First-principles data

DFT (PBE) run on ScCuTe₂ (P3m1), +1% uniaxial deformation along [112̄0] finished: mean transverse strain = -0.319 %
DFT (PBEsol) run on TiSi (Cmmm), +1% equibiaxial strain in (010), other strain components zero (remark: without LO-TO splitting) finished: top optical phonon = 349 cm⁻¹
DFT-LDA run on ScGa₂AlO₆ (R3), -0.75% isotropic strain within the (0001) plane finished: computed smallest direct gap = 4.514 eV
PET-OMat-S (machine-learned potential) run on HgZnO2 (R3m) finished: lowest optical phonon at the zone centre (negative if imaginary) = 35.85 cm⁻¹
PBE+D3(BJ) run on WMoS₂Se₂ (Cm), +0.75% isotropic strain within the (100) plane finished: computed band gap = 0.8 eV [experiment: WMoS2Se2 (alloy, P63/mmc): optical gap 1.74 eV (nanostructure, UV-Vis absorbance)]
B3PW91 run on GaAl₂AsSb₂ (P3m1), -2.25% isotropic strain within the (0001) plane finished: computed band gap = 1.2 eV
r2SCAN meta-GGA run on Lu₂Si₂O₇ (P2₁/m) finished: mean electron mass = 0.44 electron masses
PBE+D3(BJ) run on In4S3Te3 (P2/m) (remark: without LO-TO splitting) finished: top optical phonon = 260 cm⁻¹
DFT-LDA run on CoAl₃ (P4/mmm) finished: elastic constant C13 = 65.25 GPa, elastic constant C33 = 168.3 GPa, elastic constant C44 = 7.53 GPa, Poisson's ratio (Hill average) = 0.371
DFT (PBE) run on Pt₃Pd₂Ni₃Si₄ (Pm) finished: shortest distance from Si to its first shell of neighbours = 2.208 Å, longest distance from Si to its first shell of neighbours = 2.772 Å
DFT (PBEsol) run on ZrSi₂O₆ (C222), uniaxially strained by -3% along [010], zero transverse strain finished: computed band gap = 5.1 eV
DFT (PBE) run on Cu2InGaO4 (P-3m1) finished: lowest optical phonon at the zone centre (negative if imaginary) = 42.30 cm⁻¹